* In3Ga3AlAs7 in R3m: PET-MAD-S 1.6+D3(BJ) (machine-learned potential) bulk modulus B_0 62 GPa
* rhombohedral ScBiGa2O6 in R3, No. 146: DFT-PBE bulk modulus B_0 134 GPa
* GaAlSb2 in R3m: DFT-PBE bulk modulus B_0 47 GPa
* tetragonal CuPbP2 in I-42d, No. 122: PET-OMat-S (machine-learned potential) bulk modulus B_0 63 GPa
* Cd5SSe2Te2 in R3m: DFT-PBEsol bulk modulus B_0 48 GPa
* tetragonal TaRhCo2 in P4/mmm, No. 123: PET-OMat-S (machine-learned potential) bulk modulus B_0 239 GPa
* hexagonal CdSe: PBE+D3(BJ) bulk modulus B_0 50 GPa; vs experiment: bulk modulus = 53.7 GPa (wurtzite)
* cubic GaSb: DFT-PBE bulk modulus B_0 45 GPa; vs experiment: bulk modulus = 57 GPa (zincblende)
* alpha-MoB2: DFT-PBEsol bulk modulus B_0 320 GPa; vs experiment: bulk modulus = 317 GPa (powder, synchrotron XRD in a diamond anvil cell to 32.1 GPa)
* tetragonal In5Sb4Bi in I-4m2, No. 119: PET-OMAD-S (machine-learned potential) bulk modulus B_0 43 GPa
* face-centered cubic Cu: DFT-PBE bulk modulus B_0 139 GPa; vs experiment: bulk modulus = 140 GPa (cold-drawn)
* Mg3Hg in Pm-3m, on the lattice of Mg3In: PET-OMat-S (machine-learned potential) bulk modulus B_0 29 GPa
* InGaNSb in R3m: PET-OMat-S (machine-learned potential) bulk modulus B_0 59 GPa
* cubic AlSb: DFT (LDA) bulk modulus B_0 57 GPa; vs experiment: bulk modulus = 58.2 GPa
* LiDy4MnCd2 in R-3m: SevenNet-l3i5 (machine-learned potential) bulk modulus B_0 46 GPa
* HfZrN2 in C2/m, C2/m order: SevenNet-l3i5 (machine-learned potential) bulk modulus B_0 254 GPa
* tetragonal Ba3TaTi2O9 in P4/mmm, No. 123: SevenNet-l3i5 (machine-learned potential) bulk modulus B_0 138 GPa
* WC-type MoN: DFT-r2SCAN bulk modulus B_0 370 GPa; vs experiment: MoN (P63mc): bulk modulus = 345 GPa (powder, synchrotron X-ray diffraction in a diamond anvil cell)
* tetragonal Ba2YNbO6 in P4/mmm, No. 123: SevenNet-l3i5 (machine-learned potential) bulk modulus B_0 128 GPa
* GaBAs2 in P3m1: DFT-PBEsol bulk modulus B_0 92 GPa
* Hg4S2SeTe in R3m: PET-OMAD-S (machine-learned potential) bulk modulus B_0 50 GPa
* NaTaOH3 in P-1: PET-OMat-S (machine-learned potential) bulk modulus B_0 41 GPa
* Al5P2As2Sb in R3m: MACE-MPA-0+D3(BJ) (machine-learned potential) bulk modulus B_0 87 GPa
* orthorhombic Ge2N2O in Imm2, No. 44: DFT-PBE bulk modulus B_0 79 GPa